First-principles data

According to AM05, Ga2La3 (space group I4/mmm) (+3% biaxial strain parallel to (001)) has an average volume per atom of 27.3 A^3/atom.
According to PET-OMAD-S (machine-learned potential), Mg2CaSbAs (space group P3m1) has an average volume per atom of 25.3 A^3/atom.
At the r²SCAN level, CuZrMg2 (space group I4/mmm) shows an average volume per atom of 19.1 A^3/atom.
According to r2SCAN+rVV10, WC-type NbN (space group P-6m2) has an average volume per atom of 11.0 A^3/atom. Experiment gives it a volume of 10.44 Å³/atom (diffraction).
At the PET-OMat-S (machine-learned potential) level, tripotassium phosphide (K3P) (space group P63/mmc) shows an average volume per atom of 36.3 A^3/atom.
At the MACE-MPA-0 (machine-learned potential) level, PtCaGeH (space group P4/nmm) shows an average volume per atom of 16.5 A^3/atom.
At the MS-PBEl level, full-Heusler Co2FeGe (uniaxially strained by -1.2% along [110]) shows an average volume per atom of 11.5 A^3/atom.
According to HSE, PtCu2Al (space group I-4m2) has an average volume per atom of 13.2 A^3/atom.
According to PET-OMat-S+D3(BJ) (machine-learned potential), 1T-hafnium disulphide has an average volume per atom of 21.5 A^3/atom.
According to rVV10, FeC4O4 (space group Ibam) has an average volume per atom of 14.2 A^3/atom.
According to HSE, ThLi2Rb2O4 (space group C2/m) has an average volume per atom of 17.2 A^3/atom.
At the SevenNet-0 (machine-learned potential) level, Sr2Ag2Se3 (space group C2/m) shows an average volume per atom of 26.3 A^3/atom.
At the OFR2 level, TaSnGe2 (space group Pmc21) shows an average volume per atom of 21.7 A^3/atom.
According to r2SCAN+rVV10, Co6Lu2YCa3 (space group Cmmm) has an average volume per atom of 17.8 A^3/atom.
At the SevenNet-l3i5 (machine-learned potential) level, K3AuO2 (space group Ibam) shows an average volume per atom of 21.5 A^3/atom.
According to HSE, AlB2-type TiB2 (space group P6/mmm) (-1.2% biaxial strain in the (10-10) plane) has an average volume per atom of 8.2 A^3/atom. Experimentally, unstrained TiB2 (P6/mmm) has a volume of 8.59 Å³/atom (diffraction).